First-principles data

We ran DFT-r2SCAN on InMg$_{2}$Sc$_{3}$ (#164) and found that its volume is 22.7 Å³/atom.
Measurements on Cu3V2F12·12H2O (P-1) find a volume of 8.74 Å³/atom (293 K, diffraction). When Cu$_{3}$V$_{2}$F$_{12}$·12H$_{2}$O (#2) is calculated with r2SCAN+U, the volume is 8.5 Å³/atom.
We ran r2SCAN+U+rVV10 on VTl$_{4}$Cl$_{7}$ (#12) and found that its field gradient Vzz (V) is -5.23 ×10²¹ V/m², its field gradient's asymmetry (V) is 0.16, its quadrupole coupling size (V) is 6.57 MHz and its highest NQR line (V) is 1.41 MHz.
We ran DFT-r2SCAN on Ga$_{2}$YLa (#38) and found that its unscreened plasma energy of free electrons is 2.30 eV, its least unscreened plasma energy over polarisations is 2.06 eV, its lowest plasmon is 12.74 eV, its sunlight absorbed by an opaque piece is 49 %, its daylight through a 10 nm film is 26 % and its width of hyperbolic range is 0.00 eV.
When SrBaCs$_{2}$F$_{6}$ (#14) is calculated with DFT-r2SCAN, the mean electron effective mass is 0.49 m_e.
When ZrCu4Ge2 (P42/mnm) is calculated with DFT-r2SCAN, the plasma frequency is 3.86 eV, the rms Fermi velocity is 4.84 ×10⁵ m/s, the resistivity times mean free path is 17.2 ×10⁻¹⁶ Ω m², the lowest plasma frequency is 3.76 eV, the highest plasma frequency is 4.06 eV and the resistivity times mean free path along best axis is 16.5 ×10⁻¹⁶ Ω m².
When CuMgBaGe$_{2}$ (#119) is calculated with DFT-r2SCAN, the nearest neighbours (Ge–Ge) is 2.60 Å, the nearest neighbours (Cu–Ge) is 2.67 Å, the nearest neighbours (Mg–Ge) is 2.67 Å and the nearest neighbours (Ba–Ge) is 3.43 Å.
When Y$_{2}$Ca$_{3}$Sb$_{3}$O$_{14}$ (#12) is calculated with DFT-r2SCAN, the electrons per atom (filled shells, Y 4d) is 1.1, the band centre from the Fermi level (filled shells, Y 4d) is -2.08 eV, the electrons per atom (filled shells, Sb 5s) is 0.7, the band centre from the Fermi level (filled shells, Sb 5s) is -7.80 eV, the electrons per atom (filled shells, Sb 5p) is 1.1 and the band centre from the Fermi level (filled shells, Sb 5p) is -4.43 eV.
We ran r2SCAN+U+rVV10 shifted to the HSE06 gap on CaPbMnBr6 (P-31c) and found that its onset of direct absorption at 1 per μm is 4.17 eV, its calculated onset above band gap is 0.09 eV, its onset of direct absorption at 10 per μm is 4.39 eV, its direct absorption at 589 nm is 0.00 per μm and its efficiency of an ideal solar cell 0.5 μm thick by direct absorption is 0.0 %.
When MnNiAl12 (Amm2) is calculated with DFT-r2SCAN, the formation energy is -0.14 eV/atom.
When Sn$_{5}$InNi$_{3}$ (#12) is calculated with DFT-r2SCAN, the volume is 21.8 Å³/atom.
When ThCdBa$_{2}$S$_{5}$ (#36) is calculated with r2SCAN+rVV10, the formation energy is -2.06 eV/atom.